Computed values

Calculations on ordered PbS0.375Se0.5Te0.125 in R3m with PBEsol yield a calculated lowest direct bandgap of 0.245 eV.
With mBJ, we obtain for BaZrSb2O8 in P-3m1 a calculated lowest direct bandgap of 4.434 eV.
Calculations on AgZn2InSe4 in I-42m (-1.5% biaxial strain in the (001) plane) with HSE06 yield a calculated lowest direct bandgap of 1.455 eV, a strain energy per atom of 2.168 meV atom⁻¹ and a mean in-plane stress σ∥ (positive = tensile) of -0.917 GPa.
Calculations on LuGa2AlO6 in R-3 with HSE06 yield a calculated lowest direct bandgap of 5.244 eV.
With TASK, we obtain for Sr4SSe3 in Cmmm (on the lattice of Ba4SSe3) a calculated lowest direct bandgap of 4.193 eV.
Calculations on cadmoselite (CdSe) ((0001)-plane biaxial strain: -1.5%) with TASK yield a calculated lowest direct bandgap of 2.046 eV. Experiment gives unstrained CdSe (wurtzite, P63mc) a band gap of 1.75 eV (298 K).
With r2SCAN, we obtain for CsMg4P3 in P4/mmm a calculated lowest direct bandgap of 1.863 eV.
Calculations on ordered Cd0.5Zn0.5SiAs2 in I-4 ((100)-plane biaxial strain: +2%) with HSE06 yield a calculated lowest direct bandgap of 1.472 eV, a strain energy per atom of 6.218 meV atom⁻¹ and a mean in-plane stress σ∥ (positive = tensile) of 2.136 GPa.
With GLLB-SC, we obtain for Na2BeGeSe3S in P1 ((001)-plane biaxial strain: +0.75%) a calculated lowest direct bandgap of 3.861 eV.
With PBEsol, we obtain for Ba2Ag5SbSe5S in Cm a calculated lowest direct bandgap of 0.822 eV.
With r2SCAN0, we obtain for YSbO3 in R3m (pressure: 1.5 GPa) a calculated lowest direct bandgap of 5.788 eV.
With HSE06, we obtain for GaAl3As3Bi in R3m a calculated lowest direct bandgap of 0.885 eV.
Calculations on Pt3SeS5 in R3 with HISS yield a calculated lowest direct bandgap of 1.900 eV.
With TASK, we obtain for NbPtGa in F-43m a calculated lowest direct bandgap of 0.843 eV.
Calculations on YSc2Ga2N5 in R-3m with DD-r2SCANH yield a calculated lowest direct bandgap of 2.793 eV.
Calculations on AsSeBr in P3m1 with r2SCAN0 yield a calculated lowest direct bandgap of 2.311 eV.
With DD-RSH-CAM, we obtain for K2CdSiTe4 in I-42m a calculated lowest direct bandgap of 2.245 eV.
Calculations on BeTe in F-43m (+2.4% biaxial strain in the (110) plane) with vdW-DF3-opt1 yield a calculated lowest direct bandgap of 3.236 eV. Measurements on unstrained BeTe (zinc blende, F-43m) find a smallest direct gap of 4.1 eV (300 K, optical reflection).
With M11, we obtain for 3R-MoSe2 a calculated lowest direct bandgap of 6.012 eV. In experiments on MoSe2 (P63/mmc), the smallest direct gap is 1.47 eV (single crystal, optical absorption).
With B3PW91, we obtain for RbLiZnO2 in I-4m2 a calculated lowest direct bandgap of 4.278 eV.
With HISS, we obtain for Cs2MgH4 in I4/mmm ((100)-plane biaxial strain: -1.2%) a calculated lowest direct bandgap of 4.692 eV.
With mBJ, we obtain for Al2BP2As in P3m1 (-0.5% biaxial strain in the (0001) plane) a calculated lowest direct bandgap of 1.951 eV.
Calculations on ordered Zn0.125Hg0.875S0.125Se0.875 in P3m1 with B3PW91 yield a calculated lowest direct bandgap of 0.378 eV.
Calculations on ordered AlAs0.25Sb0.75 in R3m (lattice parameters set to Ga4AsSb3 values) with TPSS yield a calculated lowest direct bandgap of 0.688 eV.